Computed values

BaZnTiSe4, (100) film, about 12 Å thick (on the ordered crystal's own axes) by HISS → calculated direct gap E<sub>g</sub>,dir 3.199 eV
trigonal Ca<sub>2</sub>PbI<sub>6</sub> (P-31m), 2D form, 1 layer by HISS+SOC → calculated direct gap E<sub>g</sub>,dir 3.777 eV
tetragonal BiNbO<sub>4</sub> (I4<sub>1</sub>/a) by HSE06 → calculated direct gap E<sub>g</sub>,dir 4.351 eV [lab value: BiNbO4 (P-1): band gap 3.36 eV (powder, diffuse reflectance)]
cubic Rb<sub>2</sub>PdF<sub>6</sub> (Fm-3m), (111) facet, 14.8 Å film by HSE06 → calculated direct gap E<sub>g</sub>,dir 4.768 eV
orthorhombic Hg<sub>2</sub>SeTe (Pmn2<sub>1</sub>), (110) facet, 12.0 Å film by HSE06 → calculated direct gap E<sub>g</sub>,dir 1.805 eV
BaTiF<sub>6</sub>, film, in (11-20) orientation,, about 7 Å thick, with Br for the outermost F by N12-SX → calculated direct gap E<sub>g</sub>,dir 3.198 eV
rhombohedral RhAl<sub>3</sub>S<sub>6</sub> (R-3), (11-20) facet, 9.0 Å film by r2SCAN → calculated direct gap E<sub>g</sub>,dir 0.752 eV
Cd2Hg2ZnSe5 (I-4m2) by r2SCAN → calculated direct gap E<sub>g</sub>,dir 0.296 eV
tetragonal Hg<sub>3</sub>STe<sub>2</sub> (I-4m2), (100) facet, 6.7 Å film by r2SCAN → calculated direct gap E<sub>g</sub>,dir 0.667 eV
rhombohedral CdHg<sub>2</sub>Zn<sub>2</sub>Se<sub>5</sub> (R3m), (11-20) facet, 6.3 Å film by HISS → calculated direct gap E<sub>g</sub>,dir 2.352 eV
orthorhombic Ga<sub>3</sub>NPAs (Imm2), (010) facet, 5.5 Å film by HSEsol → calculated direct gap E<sub>g</sub>,dir 0.639 eV
tetragonal Hf<sub>2</sub>CuIn (I4/mmm), (100) facet, 4.4 Å film by HSE06 → calculated direct gap E<sub>g</sub>,dir 0.331 eV